Calculated properties

crystal & space group & case & functional & remark & result & experiment \\
\hline
monoclinic Rb$_{4}$AuI$_{2}$Cl & P2/m & F replacing Cl (F$_{\mathrm{Cl}}$), substitution level 1/4 & HSE06 & - & calculated widest gap in the density of states around E$_{F}$ 3.860 eV; calculated E$_{gap}$ (HOMO-LUMO) 3.860 eV & - \\
fergusonite LaNbO4 & C2/c & - & HSE12s & - & calculated widest gap in the density of states around E$_{F}$ 5.410 eV; calculated E$_{gap}$ (HOMO-LUMO) 5.410 eV & band gap 4.35 eV (monoclinic fergusonite, powder, UV-vis diffuse reflectance) \\
monoclinic GaAlS$_{2}$Se & Cm & - & PBE0 & - & calculated widest gap in the density of states around E$_{F}$ 3.648 eV; calculated E$_{gap}$ (HOMO-LUMO) 3.648 eV & - \\
tetragonal MoOBr$_{4}$ & I4 & F replacing O (F$_{\mathrm{O}}$), substitution level 1/5 & r²SCAN+rVV10 & - & calculated widest gap in the density of states around E$_{F}$ 0.592 eV; calculated E$_{gap}$ (HOMO-LUMO) 0.000 eV & - \\
ZrSn3S8 & P3m1 & - & rVV10 & - & calculated widest gap in the density of states around E$_{F}$ 0.862 eV; calculated E$_{gap}$ (HOMO-LUMO) 0.862 eV & - \\
rhombohedral Mg$_{2}$Cd$_{2}$S$_{3}$Se & R3m & neutral S vacancy (V$_{\mathrm{S}}$) (site 1 of 3), cell size N$_{atoms}$ = 32 & HSE06 & - & calculated widest gap in the density of states around E$_{F}$ 2.205 eV; calculated E$_{gap}$ (HOMO-LUMO) 2.205 eV & - \\
TlHgGaF6 & P312 & - & optB88-vdW & - & calculated widest gap in the density of states around E$_{F}$ 2.853 eV; calculated E$_{gap}$ (HOMO-LUMO) 2.853 eV & - \\
LiNbO3-type zinc metagermanate & - & - & HSE06 & - & calculated widest gap in the density of states around E$_{F}$ 3.714 eV; calculated E$_{gap}$ (HOMO-LUMO) 3.714 eV & - \\
LaFeAl2O6 & R3 & F substituting for O (site 1 of 2), 4.17% F & HSE06 & not the ground state; doubtful & calculated widest gap in the density of states around E$_{F}$ 1.802 eV & - \\
tetragonal KHBr$_{2}$ & I4/mcm & S replacing Br (S$_{\mathrm{Br}}$), substitution level 1/16 & r²SCAN+rVV10 & - & calculated widest gap in the density of states around E$_{F}$ 4.257 eV; calculated E$_{gap}$ (HOMO-LUMO) 0.366 eV & - \\
rhombohedral CaHfN$_{2}$ & R$\bar{3}$m & P replacing N (P$_{\mathrm{N}}$), substitution level 1/14 & WC & - & calculated widest gap in the density of states around E$_{F}$ 0.238 eV; calculated E$_{gap}$ (HOMO-LUMO) 0.238 eV & - \\
alpha-GeSe & Pnma & C substituting for Se, 1 in 16 & HSE06 & - & calculated widest gap in the density of states around E$_{F}$ 1.238 eV; calculated E$_{gap}$ (HOMO-LUMO) 1.238 eV & undoped GeSe (Pnma): band gap 1.2 eV (optical) \\
orthorhombic FrCuO & Cmcm & - & r²SCAN & - & calculated widest gap in the density of states around E$_{F}$ 1.043 eV; calculated E$_{gap}$ (HOMO-LUMO) 1.043 eV & - \\
trigonal Pb$_{5}$SnS$_{5}$Se & P3m1 & - & r²SCAN+rVV10 & - & calculated widest gap in the density of states around E$_{F}$ 0.385 eV; calculated E$_{gap}$ (HOMO-LUMO) 0.385 eV & - \\
orthorhombic tantalum pentoxide (Ta$_{2}$O$_{5}$) & Cmmm & - & DSH & - & calculated widest gap in the density of states around E$_{F}$ 4.299 eV; calculated E$_{gap}$ (HOMO-LUMO) 4.299 eV & Ta2O5 (phase not stated): band gap 3.9 eV \\
rhombohedral In$_{2}$AlN$_{3}$ & R3 & As replacing N (As$_{\mathrm{N}}$) (site 2 of 4), substitution level 1/24 & DD-RSH-CAM & - & calculated widest gap in the density of states around E$_{F}$ 1.374 eV; calculated E$_{gap}$ (HOMO-LUMO) 1.374 eV & - \\
orthorhombic MgHgTe$_{2}$ & Pmn2$_{1}$ & In replacing Hg (In$_{\mathrm{Hg}}$), substitution level 1/8 & TM & - & calculated widest gap in the density of states around E$_{F}$ 0.815 eV; calculated E$_{gap}$ (HOMO-LUMO) 0.000 eV & - \\
orthorhombic magnesium germanium nitride & Pna2$_{1}$ & Co replacing Ge (Co$_{\mathrm{Ge}}$), 25% Co doping & LDA & doubtful & calculated widest gap in the density of states around E$_{F}$ 0.863 eV & MgGeN2 (Pna21): band gap 4.28 eV (film, optical transmittance) \\
tetragonal MgZnSi$_{2}$P$_{4}$ & I$\bar{4}$ & Ga replacing Zn (Ga$_{\mathrm{Zn}}$), substitution level 1/5 & HSE06 & - & calculated widest gap in the density of states around E$_{F}$ 1.901 eV; calculated E$_{gap}$ (HOMO-LUMO) 0.000 eV & - \\
monoclinic strontium tungstate (SrWO$_{4}$) & C2/c & K replacing Sr (K$_{\mathrm{Sr}}$), substitution level 1/4 & HSE06 & - & calculated widest gap in the density of states around E$_{F}$ 5.703 eV; calculated E$_{gap}$ (HOMO-LUMO) 0.000 eV; M$_{tot}$ per cell 1 μ_B; highest spin magnetic moment among all atomic sites 0.099 μ_B & - \\
orthorhombic BaSr$_{2}$O$_{3}$ & Immm & - & HSE06 & - & calculated widest gap in the density of states around E$_{F}$ 3.909 eV; calculated E$_{gap}$ (HOMO-LUMO) 3.909 eV & - \\
Cd4SSeTe2 & Amm2 & - & LDA & - & calculated widest gap in the density of states around E$_{F}$ 0.225 eV; calculated E$_{gap}$ (HOMO-LUMO) 0.225 eV & - \\
ZrS3 & P21/m & - & r²SCAN+D3(BJ) & - & calculated widest gap in the density of states around E$_{F}$ 1.448 eV; calculated E$_{gap}$ (HOMO-LUMO) 1.448 eV & band gap 2.0 eV (roughly, at an unstated temperature) \\
melilite-type Sr$_{2}$MnSi$_{2}$O$_{7}$ & - & - & PBE0-1/3 & - & calculated widest gap in the density of states around E$_{F}$ 5.693 eV; calculated E$_{gap}$ (HOMO-LUMO) 5.693 eV; highest spin magnetic moment among all atomic sites 4.301 μ_B & - \\
monoclinic Ga$_{3}$Al$_{2}$P$_{3}$Sb$_{2}$ & Cm & As replacing P (As$_{\mathrm{P}}$) (site 2 of 2), substitution level 1/9 & HSE06 & - & calculated widest gap in the density of states around E$_{F}$ 1.031 eV; calculated E$_{gap}$ (HOMO-LUMO) 1.031 eV & - \\
HfS3 & P21/m & - & HISS+SOC & - & calculated widest gap in the density of states around E$_{F}$ 2.319 eV; calculated E$_{gap}$ (HOMO-LUMO) 2.319 eV & optical gap 2.8 eV (ZrSe3 type, optical absorption) \\
trigonal K$_{2}$CuIrH$_{6}$ & P$\bar{3}$m1 & - & HSE06 & - & calculated widest gap in the density of states around E$_{F}$ 3.153 eV; calculated E$_{gap}$ (HOMO-LUMO) 3.153 eV & - \\
Ba4N2HBr & R-3m & - & GW (G0W0@r²SCAN) & - & calculated widest gap in the density of states around E$_{F}$ 1.967 eV; calculated E$_{gap}$ (HOMO-LUMO) 1.967 eV & - \\
MgBi2O6 & P42/mnm & Sc substituting for Bi, 1 in 8 & r²SCAN & doubtful: the moment doesn't fit the electron count, so bands are partly filled on this k-mesh & calculated widest gap in the density of states around E$_{F}$ 0.223 eV & undoped MgBi2O6 (P42/mnm): optical gap 1.61 eV (diffuse reflectance) \\
rhombohedral In$_{3}$Al$_{5}$P$_{8}$ & R3m & Sb replacing P (Sb$_{\mathrm{P}}$) (site 1 of 8), substitution level 1/24 & LDA & - & calculated widest gap in the density of states around E$_{F}$ 0.688 eV; calculated E$_{gap}$ (HOMO-LUMO) 0.688 eV & - \\
monoclinic In$_{8}$Te$_{3}$Se$_{3}$S$_{2}$ & Pm & Ga replacing In (Ga$_{\mathrm{In}}$) (site 7 of 8), substitution level 1/16 & r²SCAN+D4 & - & calculated widest gap in the density of states around E$_{F}$ 0.782 eV; calculated E$_{gap}$ (HOMO-LUMO) 0.782 eV & - \\
Ga7PAs2Sb4 & Imm2 & neutral P-on-As antisite (site 1 of 2), 28-atom cell & HSE06 & - & calculated widest gap in the density of states around E$_{F}$ 0.799 eV; calculated E$_{gap}$ (HOMO-LUMO) 0.799 eV & - \\